Computed values

Compound, Space group, System, Theory, Remark, Result, experimental value
SrBiZnVO6, Pnma, (100) surface, r²SCAN, -, specific surface energy 0.7 J/m², -
rhombohedral cesium tungsten oxide (CsW2O6), "R3m, no. 160", -, r²SCAN, -, heat of formation -2.3 eV atom⁻¹, -
trigonal Ti-Mo-Sn compound Ti11MoSn6, "P-31m, no. 162", -, r²SCAN, -, heat of formation -0.3 eV atom⁻¹, -
monoclinic GdLiSi2N4, "Pc, no. 7", -, r²SCAN, -, mass per unit volume 4.99 g/cm3; decomposition energy (negative if stable) 29 meV per atom; cohesion energy 5.67 eV atom⁻¹, -
orthorhombic potassium palladium telluride (K2PdTe2), "Immm, no. 71", hydrogen interstitial defect, "r2SCAN+rVV10, against HSE06's band edges", -, donor depth below E_c 0.39 eV; acceptor ionization energy ΔE_A from the valence band edge 0.51 eV; energy separation between the deepest defect level and the nearest band edge 0.39 eV; formation energy of H_i⁺ at the VBM 1.28 eV, -
trigonal InTi7B12Sb, "P3m1, no. 156", -, r²SCAN, -, net spin moment 0.0 μB per atom, -
tetragonal Ti-Ni-Rh compound TiNiRh2, "P4_2/mmc, no. 131", "(113) surface, spin-paired calculation", r²SCAN, -, specific surface energy 2.6 J/m², -
Sc16SnSi15O56, R-3m, -, HSE, -, computed bandgap 5.5 eV, -
tetragonal iron telluride (Fe9Te8), "P4mm, no. 99", -, r²SCAN, -, heat of formation -0.1 eV atom⁻¹, -
triclinic lead copper tungsten oxide (PbCu7W8O32), "P1, no. 1", -, r2SCAN+U, -, V/N 12 Å³/atom, -
hexagonal Ba5O13P3, "P6_3/m, no. 176", -, HSE, -, computed bandgap 3.1 eV, -
tetragonal nickel thorium oxide (NiThO), "P4/mmm, no. 123", -, r²SCAN, -, mass per unit volume 9.80 g/cm3; cohesion energy 6.53 eV atom⁻¹; DOS at the Fermi level 0.302 per eV per atom, -
rhombohedral FeMgLaSrO6, "R3, no. 146", -, r2SCAN+rVV10, -, site magnetic moment (max.) 2.34 Bohr magnetons; μ_0M_s 0.00 T; magnetic energy difference ΔE = E_other − E_FM (lowest-energy other order) -15 meV per magnetic atom, -
trigonal holmium copper zinc oxide (HoCuZn2O4), "P-3m1, no. 164", -, HSE, 4f levels left out, computed smallest valence-to-conduction band separation at the same k-point 3.55 eV, -
VO2F, Cmcm, -, r2SCAN+rVV10, -, net spin moment 0.0 μB per atom, -
tetragonal scandium aluminum telluride (ScAlTe), "P4/nmm, no. 129", "(001) surface, slab: large", "learned potential, on a structure that it relaxed and DFT didn't", -, "E_ads(H) from an ML potential on its own relaxed geometry without DFT relaxation -0.39 eV; E_ads(S) from an ML potential on its own relaxed geometry without DFT relaxation -1.00 eV; hydrogen adsorption energy minus sulfur adsorption energy from a machine-learning force field (MLFF), on an MLFF-optimised structure not optimised by DFT 0.61 eV", -
tetragonal Pt-Cu-Zn compound Pt7Cu2Zn11, "P4/mmm, no. 123", -, r²SCAN, -, shear modulus of elasticity 60 GPa; modulus of elasticity 161 GPa, -
Ag2Au4Ga3Al3O12, C2/m, -, HSE, -, V/N 12 Å³/atom, -
InNbO4, P2/c, -, r2SCAN+rVV10, -, computed bandgap 3.8 eV, -
orthorhombic Be3ZnMgSe3S2, "Cmc2_1, no. 36", -, r2SCAN+rVV10, -, shear modulus of elasticity 39 GPa; modulus of elasticity 99 GPa, -
trigonal tantalum indium carbide (Ta3In3C2), "P-3m1, no. 164", -, r²SCAN, -, heat of formation -0.4 eV atom⁻¹, -
orthorhombic barium bismuth indium sulfide (Ba2BiInS5), "Cmc2_1, no. 36", -, HSE, -, computed smallest valence-to-conduction band separation at the same k-point 2.76 eV; computed SOC-corrected band gap 2.05 eV, band gap = 1.55 eV (UV-vis-NIR optical absorption)
monoclinic barium strontium tin sulfide (BaSrSn2S4), "Pc, no. 7", -, r2SCAN+rVV10, -, net spin moment 0.0 μB per atom, -
triclinic GdGe39SbTe8Se31, "P1, no. 1", -, r²SCAN, the magnetic order is undecided, site magnetic moment (max.) 7.01 Bohr magnetons; μ_0M_s 0.04 T; magnetic energy difference ΔE = E_other − E_FM (lowest-energy other order) 0.0 meV per magnetic atom, -
cubic scandium cobalt arsenide (ScCo2As), "Fm-3m, no. 225", compare: mixture, DFT-LDA, -, V_LDA 12.31 Å³/atom; E_form calculated within the LDA -0.493 eV atom⁻¹; maximum atomic moment m_max within the LDA 0.89 Bohr magnetons, -
rhombohedral zinc molybdenum oxide (Zn2Mo3O8), "R-3m, no. 166", -, r²SCAN, -, K_0 181 GPa, -
orthorhombic indium aluminum phosphide (In2AlP3), "Cmc2_1, no. 36", -, HSE, -, V/N 24 Å³/atom, -
tetragonal cesium platinum germanide (CsPt2Ge2), "I4/mmm, no. 139", -, r²SCAN, -, V/N 25 Å³/atom, -
trigonal Sc-Fe-Co compound Sc3Fe5Co, "P-3m1, no. 164", (11-22) surface, r²SCAN, -, specific surface energy 2.2 J/m², -
rhombohedral GaGeS, "R-3m, no. 166", -, optB86b-vdW, -, net spin moment 0.0 μB per atom, -
Sc4ZrN5, Immm, -, r2SCAN+rVV10, -, shear modulus of elasticity 177 GPa; modulus of elasticity 422 GPa, -
trigonal mercury selenide (Hg15Se2), "P-3m1, no. 164", -, r2SCAN+rVV10, with most of the surface rearranged, surface area fraction of the dominant form on the equilibrium crystal shape 40 %; flatness of the crystal's equilibrium form 1; elongation of the equilibrium crystal shape 1.2; particle sphericity from the Wulff construction 0.94; formation energy ΔE_f for a 5 nm crystallite 0.080 eV atom⁻¹, -